Computed values

We ran r2SCAN+U on WO3 [R3c] and found that its depth of the polar well is 24.2 meV per atom and its barrier to reversing the polarisation is 24.2 meV per atom.
When calcium tin oxide (CaSnO3) [R3c] is calculated with hybrid DFT (HSE06), the calculated band gap is 3.98 eV. In experiments on CaSnO3 (Pnma), the band gap is 4.6 eV (powder, diffuse reflectance).
When Cu6Hg3Sb4S12 [R3] is calculated with DFT (r2SCAN), the density is 5.66 g/cm³, the energy above competing phases is 16 meV/atom and the cohesive energy is 3.11 eV/atom. In experiments on it, the density is 5.88 g/cm³ (gruzdevite, calculated from X-ray cell).
We ran r2SCAN+rVV10 on strontium iridium silicide (SrIr2Si2) [I4/mmm] and found that its magnetic moment is 0.00 μB per atom.